First-principles data

Calculations on Co3Mn (P63/mmc) (biaxial ε_∥ = +1%, (0001) plane) with PBEsol yield a net magnetic moment μ of 0.5 Bohr magnetons per atom. Experimentally, unstrained Co0.75Mn0.25 (alloy, Fm-3m) has a saturation moment per atom of 0.5 μB (magnetisation). Calculations on Bi2Rh (C2/m) with PBEsol (remark: without LO-TO splitting) yield a highest optical phonon frequency at Γ of 196 cm-1. Calculations on TiCoSi (Pnma) (-0.8% biaxial strain in the (001) plane) with r2SCAN yield a maximum distance from Co to its first-shell neighbors of 2.334 angstrom and an out-of-plane strain normal to (001) of 0.661 %. Calculations on Ni2Ge (P-62m) (+1% biaxial strain in the (0001) plane) with PET-OMat-S (machine-learned potential) yield an elastic strain energy of 1.153 meV/atom and a direction-averaged in-plane stress σ_ip (positive for tension) of 1.627 GPa. Calculations on Ti3Co2NiSi3 (Cm) with SevenNet-0 (machine-learned potential) yield a cell volume per atom of 15 Å3/atom. Calculations on Cd3S2Te2Zn (R3m) with HISS+SOC yield a calculated bandgap energy of 1.0 eV. With PET-OMat-S+D3(BJ) (machine-learned potential), we obtain for TeAsI (C2/m) a K_0 of 20 GPa. With PBEsol, we obtain for GaNNb3 (Cmcm) (biaxial ε_∥ = +0.8%, (001) plane) a cell volume per atom of 14 Å3/atom. With PBEsol, we obtain for GeLi2Sn3Te6 (C2/m) a formation energy per atom of -0.4 eV atom⁻¹. Calculations on C6H22Br4N2Sn (P-1) with EV93 (remark: doubtful) yield a harmonic mean of the directional hole effective masses of 3.231 m₀. Calculations on Cs2KSnOF5 (I4mm) (-2.4% uniaxial strain along [110]) with CHGNet 0.3.0+D3(BJ) (machine-learned potential) yield an elastic strain energy of 2.332 meV/atom and a uniaxial stress (tension positive) of -1.610 GPa. With PBEsol, we obtain for a sheet of CoCrS2Br2 (-1% uniaxial strain along a shortest lattice vector) a net magnetic moment μ of 0.5 Bohr magnetons per atom.